Calculated properties

Calculations on cubic perovskite KMgF3 (#221) with GW (G0W0@LDA) yield a calculated smallest direct gap of 11.60 eV. With PBE, we obtain for α-TeO2 (-3% (100) biaxial strain) a calculated smallest direct gap of 2.941 eV. Measurements on unstrained TeO2 (alpha-TeO2 (paratellurite), P41212) find a smallest direct gap of 3.79 eV (powder, diffuse reflectance spectroscopy). Calculations on TiSiO4 (Cmcm) with PBE+U yield a calculated smallest direct gap of 2.134 eV. Calculations on trigonal ordered In0.75Ga0.125Al0.125N (#156) with PBE+D3(BJ) yield a calculated smallest direct gap of 0.468 eV. With HSE03, we obtain for rhombohedral Al1 O3 Y1 (#167) (relaxed from R-3c) a calculated smallest direct gap of 6.621 eV. With HSE06, we obtain for Ca2TiSnO6 (Fm-3m) a calculated smallest direct gap of 4.880 eV. Calculations on ScAlN2 (P3m1) (at 3 GPa) with PBE yield a calculated smallest direct gap of 3.208 eV. Calculations on trigonal Se (#154) (under an applied pressure of 4.5 GPa) with HSE06 yield a calculated smallest direct gap of 0.639 eV. As measured, Se (β, P21/c) at ambient pressure has a band gap of 1.74 eV. With PBE0@PBE, we obtain for tetragonal ordered Cd0.5Zn0.5Te (#115) (+2.4% biaxial (110) strain at constant perpendicular cell length) a calculated smallest direct gap of 2.139 eV. Calculations on LaYAl2O6 (R32) with PBEsol yield a calculated smallest direct gap of 4.564 eV. Calculations on monoclinic Cd1 S1 Se2 Zn2 (#8) (under uniaxial strain of -1% in the [100] direction) with HSE06@PBE yield a calculated smallest direct gap of 1.907 eV. Calculations on rhombohedral Br1 Mn2 P1 (#166) with PBEsol yield a calculated smallest direct gap of 0.860 eV.